DFT results

According to TASK, Mo2SeTe7W2 (space group P3m1, #156) (under uniaxial strain of -1% in the [1-100] direction) has a calculated min. direct gap of 0.535 eV. According to r2SCAN, Li3SSbSe3 (space group R3m, #160) (remark: without LO-TO splitting) has a highest phonon wavenumber at q = 0 (without LO–TO splitting) of 412 cm-1. Experiment gives C3H5Cl5NNb (Pna21) a volume of 18.20 Å³/atom (293 K, diffraction). According to HSE06+D3(BJ), C3H5Cl5NNb (space group Pna21, #33) has an atomic volume of 17.1 Å³/atom. When N2 (Pa-3) is measured, the optical gap is 8.5 eV (film, 6 K, VUV absorption). At the HSE06+D3 level, N (space group C2/m) shows a calculated band-gap energy of 9.57 eV. At the TASK level, BaNiSe3 (space group P63/mmc, #194) shows a DOS within ~0.2 eV of EF of 0.605 states/eV per atom. According to rev-vdW-DF2, F2MnS6 (space group C2/m, #12) (AFM stacking of FM (010) layers) has a net magnetization of 0.00 μB/atom. At the PBEsol level, CoGa2Hf (space group Cmcm, #63) shows a frequency of the lowest Γ-point optical mode (negative values denote imaginary frequencies) of 97.09 cm-1. At the CHGNet 0.3.0 (machine-learned potential) level, FeLa2ScSe6 (space group Fm-3m, #225) (under an applied pressure of 1 GPa) shows an atomic volume of 22.7 Å³/atom. According to r2SCAN, Zr27O49 (space group P3m1) (-0.8% biaxial strain in the (11-20) plane) has a (11-20) out-of-plane strain of 0.778 %. At the MACE-MPA-0 (machine-learned potential) level, orthorhombic tridymite (O2Si) (space group C2221, #20) (+0.8% equibiaxial strain in (010)) shows a strain energy per atom of 0.352 meV atom⁻¹ and an average in-plane stress (σxx + σyy)/2 (tensile > 0) of 0.439 GPa. At the optPBE-vdW level, Co4TaTi3 (space group P4/mmm, #123) shows a DOS within ~0.2 eV of EF of 1.186 states/eV per atom. At the r2SCAN level, AlFe2Mn (space group P4/mmm, #123) (remark: doubtful) shows an atomic volume of 12.6 Å³/atom. According to revM11, AgCsRbSb (space group P21/m, #11) has a calculated band-gap energy of 5.44 eV. At the GFN1-xTB (tight binding) level, Pd7W (space group I4/mmm, #139) shows an atomic volume of 15.8 Å³/atom. According to PBEsol, α-Na2O4U (sheared by +4.5% between the [010] and [100] axes) has a static dielectric constant ε0 of 10.8. At the r2SCAN level, PSeSiTeY4 (space group Imma, #74) (C2/m chemical order, 50% hetero-pairs) shows a DOS within ~0.4 eV of EF of 0.267 states/eV per atom and a ΔE relative to the P2/m configuration of 2.103 meV atom⁻¹. According to HLE17, AgAl4Co3 (space group P4/mmm, #123) (under an applied pressure of 1.5 GPa) has a DOS within ~0.2 eV of EF of 0.508 states/eV per atom. At the HSE06+D3(BJ) level, SiCl2F3I (space group Cmce) (at 0.5 GPa) shows a calculated band-gap energy of 3.48 eV. In experiments on Co (fcc, Fm-3m), the saturation moment per atom is 1.7 μB (approximate value). According to r2SCAN, fcc Co (parallel spins) has a net magnetization of 1.84 μB/atom. At the PBEsol+DMFT level, Fe3Ga (space group Immm) shows a calculated band-gap energy of 0.00 eV. At the r2SCAN level, Ta2V2CrRh (space group Cm) shows an atomic volume of 14.6 Å³/atom. According to HSE12s, AuCu4 (space group I4/mmm, #139) has an atomic volume of 13.3 Å³/atom. According to PBEsol, Al2CS (space group P-4m2, #115) has an electron band mass of 0.26 mₑ. At the PBEsol level, Au5Ti3 (space group P4/mmm, #123) (sheared by +1.5% between the [001] and [100] axes) (remark: doubtful: the cells may be in different spin or electronic states, so their differences needn't come from the stated change) shows a net magnetization of 0.04 μB/atom. According to HISS, Ge3Pt4SiZr4 (space group Pm, #6) has a calculated band-gap energy of 0.00 eV. According to r2SCAN+D3(BJ), SSe3Sn2 (space group P3m1, #156) (at the lattice parameters of Mo2SSe3) has a DOS within ~0.2 eV of EF of 0.502 states/eV per atom, a C11 of 96.35 GPa, a C12 of 34.73 GPa, a C13 of 78.76 GPa, a C33 of 88.93 GPa and a C44 of 3.18 GPa. According to PET-OMAD-S (machine-learned potential), Al2Ga3Ti3 (space group Pmmm, #47) has an isotropic shear modulus μ (Hill approximation) of 66.18 GPa, an E_Hill of 163.9 GPa, a Voigt-Reuss-Hill Poisson ratio ν_VRH of 0.238, a longitudinal wave velocity of the polycrystalline aggregate of 5.909 km/s, a polycrystalline shear wave velocity of 3.463 km/s and a Debye temperature derived from elastic moduli of 460.5 K. According to PBEsol, AlGeMn2 (space group P4/mmm, #123) has a net magnetization of 0.64 μB/atom. At the HSE06 level, Au3ErLi2 (space group P4/mmm, #123) (remark: not the ground state) shows a spin polarisation near the Fermi level of 1.83 % and a max. atomic spin moment ms of 3.042 Bohr magnetons. According to HSE06, Al2NiRu2 (space group I4mm, #107) (under uniaxial strain of +2.4% in the [001] direction) has a DOS within ~0.2 eV of EF of 0.493 states/eV per atom. At the r2SCAN+D3(BJ) level, C8H18N2Te4 (space group C2/m, #12) shows a minimum distance from H to its nearest neighbors of 1.056 Å and a maximum first-shell bond length around hydrogen of 1.096 Å. When C8H12Cl4N4O2V2 (P-1) is measured, a = 7.024, b = 8.139, c = 8.712 Å (single crystal, 120 K, single-crystal X-ray diffraction, on the paper's own axes). At the r2SCAN+D3(BJ) level, C8H12Cl4N4O2V2 (space group P-1, #2) (under an applied pressure of 2 GPa) shows a cell parameter a of 6.338 Å, a unit cell dimension b of 7.338 Å, a unit-cell parameter c of 8.377 Å, a ρ_calc of 2.013 g/cc, a nearest-neighbor distance averaged over all atoms of 1.324 Å and a minimum distance from Cl to its nearest neighbors of 2.331 Å.